Computed values

CZSiS (space group Pc), under biaxial strain of +2.4% in the (100) plane
functional: r2SCAN
lattice parameter along the a axis: 6.113 angstrom
cell length b: 6.522 angstrom
lattice constant c: 9.803 angstrom
crystallographic density Dx: 3.934 g/cm³
average nearest-neighbor distance: 2.215 angstrom
minimum distance from Cu to its nearest neighbors: 2.297 angstrom
measured: Cu2ZnSiS4 (Pc): a = 6.134 Å (synchrotron powder X-ray diffraction, on the paper's own axes); unstrained Cu2ZnSiS4 (orthorhombic wurtz-stannite, Pmn21): density = 3.97 g/cm³ (calculated from X-ray cell)

ordered SnS₀.₂₅Se₀.₇₅ (space group R3̄m)
functional: r2SCAN
lattice parameter along the a axis: 4.220 angstrom
lattice constant c: 41.30 angstrom
crystallographic density Dx: 5.819 g/cm³
average nearest-neighbor distance: 2.973 angstrom
minimum distance from Sn to its nearest neighbors: 2.925 angstrom
distance from Sn to its farthest first-shell neighbor: 3.003 angstrom

33R-carborundum
functional: r2SCAN
lattice parameter along the a axis: 3.078 angstrom
lattice constant c: 83.09 angstrom
crystallographic density Dx: 3.222 g/cm³
average nearest-neighbor distance: 1.885 angstrom
minimum distance from C to its nearest neighbors: 1.884 angstrom
distance from C to its farthest first-shell neighbor: 1.894 angstrom
measured: a = 3.073, c = 82.96 Å (33R); SiC (alpha, wurtzite, P63mc): density = 3.21 g/cm³ (300 K)

silver zinc aluminum selenide AgZn₂AlSe₄ (space group I4̄2m)
functional: r2SCAN
lattice parameter along the a axis: 5.812 angstrom
lattice constant c: 11.21 angstrom
crystallographic density Dx: 5.101 g/cm³
average nearest-neighbor distance: 2.443 angstrom
mean bond length at the Se site for 4-fold coordination: 2.490 angstrom

NiCu5 (space group P-6m2)
functional: r2SCAN
lattice parameter along the a axis: 2.507 angstrom
lattice constant c: 12.39 angstrom
crystallographic density Dx: 9.264 g/cm³
average nearest-neighbor distance: 2.502 angstrom

zirconium platinum antimonide Zr₆PtSb₂ (space group P6̄2m)
functional: r2SCAN
lattice parameter along the a axis: 7.849 angstrom
lattice constant c: 3.715 angstrom
crystallographic density Dx: 8.260 g/cm³
average nearest-neighbor distance: 2.875 angstrom
minimum distance from Sb to its nearest neighbors: 2.996 angstrom
distance from Sb to its farthest first-shell neighbor: 3.022 angstrom

scandium cobalt aluminum germanide Sc₃CoAl₃Ge₂ (space group P6̄2m)
functional: r2SCAN
lattice parameter along the a axis: 6.630 angstrom
lattice constant c: 3.967 angstrom
crystallographic density Dx: 4.619 g/cm³
average nearest-neighbor distance: 2.583 angstrom
mean bond length at the Ge site for 9-fold coordination: 2.759 angstrom

MgScS2 (space group R-3m)
functional: r2SCAN
lattice parameter along the a axis: 3.639 angstrom
lattice constant c: 18.51 angstrom
crystallographic density Dx: 3.131 g/cm³
average nearest-neighbor distance: 2.594 angstrom

Sr2CN2F2 (space group P-3m1), +0.5% uniaxial strain along [1-100]
functional: HSE06
lattice parameter along the a axis: 4.058 angstrom
lattice constant c: 8.349 angstrom
crystallographic density Dx: 3.544 g/cm³
average nearest-neighbor distance: 1.955 angstrom
minimum distance from Sr to its nearest neighbors: 2.502 angstrom
distance from Sr to its farthest first-shell neighbor: 2.654 angstrom

cesium bismuth nitride CsBiN (space group C2/m), under biaxial strain of +2% in the (010) plane
functional: r2SCAN
lattice parameter along the a axis: 9.657 angstrom
cell length b: 5.407 angstrom
lattice constant c: 9.337 angstrom
crystallographic density Dx: 5.069 g/cm³
average nearest-neighbor distance: 2.556 angstrom
minimum distance from Cs to its nearest neighbors: 3.375 angstrom

Zr2SSe2Te (space group Cm), -1% uniaxial strain along [010]
functional: r2SCAN+D3(BJ)
lattice parameter along the a axis: 14.38 angstrom
cell length b: 3.763 angstrom
lattice constant c: 6.595 angstrom
crystallographic density Dx: 5.224 g/cm³
average nearest-neighbor distance: 2.656 angstrom
minimum distance from Zr to its nearest neighbors: 2.556 angstrom

platinum diantimonide (space group Fm3̄m)
functional: r2SCAN
lattice parameter along the a axis: 6.597 angstrom
crystallographic density Dx: 10.14 g/cm³
average nearest-neighbor distance: 2.857 angstrom
measured: PtSb2 (Pa-3): density = 10.964 g/cm³ (300 K)

NaBaTeF (space group P4/nmm)
functional: r2SCAN
lattice parameter along the a axis: 4.660 angstrom
lattice constant c: 10.17 angstrom
crystallographic density Dx: 4.615 g/cm³
average nearest-neighbor distance: 2.881 angstrom

L10 CoPd
functional: r2SCAN
lattice parameter along the a axis: 2.641 angstrom
lattice constant c: 3.764 angstrom
crystallographic density Dx: 10.46 g/cm³
average nearest-neighbor distance: 2.641 angstrom
mean bond length at the Pd site for 12-fold coordination: 2.648 angstrom

PtTeSe (space group P3m1)
functional: r2SCAN
lattice parameter along the a axis: 3.905 angstrom
lattice constant c: 5.386 angstrom
crystallographic density Dx: 9.375 g/cm³
average nearest-neighbor distance: 2.609 angstrom
mean bond length at the Pt site for 6-fold coordination: 2.619 angstrom

MgCdZn₂Se₂S₂ (space group C2)
functional: HSE06
lattice parameter along the a axis: 12.88 angstrom
cell length b: 5.709 angstrom
lattice constant c: 5.718 angstrom
crystallographic density Dx: 4.313 g/cm³
average nearest-neighbor distance: 2.430 angstrom
interaxial angle β in the conventional cell: 116.3 °